DFT results

[GGA-PBEsol] tetragonal BaSrTi2O6 (BST50) in P4mm, #99, +3% biaxial strain in the (001) plane: volume = 13 Å³ per atom
[GGA-PBEsol] rhombohedral Mn2Ni4HgSi in R-3m, #166: volume = 12 Å³ per atom
[LDA] trigonal Ag2CuSn in P3m1, #156: volume = 17 Å³ per atom
[GGA-PBEsol] tetragonal CrMoO6 in P4/mmm, #123: volume = 13 Å³ per atom
[LDA] Mg2CdZnO4 in P4/mmm, -1.5% biaxial strain in the (001) plane: volume = 10 Å³ per atom
[MACE-MPA-0 (machine-learned potential)] manganochromite (manganese chromite): volume = 11 Å³ per atom; vs measured: volume = 10.72 Å³/atom (diffraction)
[GGA-PBEsol] B2 ErZn, +2% uniaxial strain along [110]: volume = 22 Å³ per atom
[LDA] orthorhombic Ag3Cu3Sn2 in Pmm2, #25: volume = 16 Å³ per atom
[MACE-MPA-0 (machine-learned potential)] HfNbTi2Si4 in Pmmm, +0.75% biaxial strain in the (100) plane: volume = 16 Å³ per atom
[GGA-PBEsol] cubic ordered W0.75Mo0.25 in Pm-3m, #221: volume = 16 Å³ per atom
[AM05] tetragonal lead titanium oxide in P4mm, #99, +1.6% uniaxial strain along [110] (remark: doubtful: it relaxed to a cell whose proportions differ from the given one's by over 8%): volume = 13 Å³ per atom; vs measured: unstrained PbTiO3 (P4mm): volume = 12.68 Å³/atom (298 K, diffraction)
[BLYP] cubic Ti4CN3 in Pm-3m, #221, at 7.5 GPa: volume = 10 Å³ per atom